First-principles data

Formula	Space group	System	Functional	Result	observed
K₂VH₇	P3m1	-	DFT (PBEsol)	theoretical band gap E_g 2.08 eV	-
NaAlF4	Cmcm	-	AFQMC on the volume (with the RPA's size correction and r2SCAN+rVV10's curve)	volume from auxiliary-field quantum Monte Carlo 11.94 Å³/atom; AFQMC bulk modulus 66 GPa	volume = 11.86 Å³/atom (293 K, diffraction)
full-Heusler GdPd₂Sn	-	compare: structure	DFT (PBE)	DFT-PBE atomic volume 20.04 Å³/atom; formation energy (DFT-PBE) -0.825 eV per atom; highest PBE-calculated magnetic moment on any atom 6.97 μ_B	-
(AsClF2)(AsCl2F)	P1	-	r2SCAN meta-GGA	calculated density 2.49 g/cc; decomposition energy ΔE_d (compound minus competing phases) 34 meV/atom; cohesive energy per atom 3.06 eV per atom	-
Ti₃B₄O	R-3m	-	r2SCAN meta-GGA	shear modulus μ 208 GPa; E 488 GPa	-
KMnO₂	C2/m	-	r2SCAN+U+rVV10	calculated density 3.99 g/cc; decomposition energy ΔE_d (compound minus competing phases) -84 meV/atom	-
MnFeRe₂O₈	P-1	-	r2SCAN+U	calculated density 7.61 g/cc	-
low-cristobalite AlPO₄	C222₁	-	r2SCAN0	ΔE_f -2.94 eV per atom	AlPO4 (phase not stated): formation enthalpy = -1733.8 kJ/mol (single crystal, 298 K)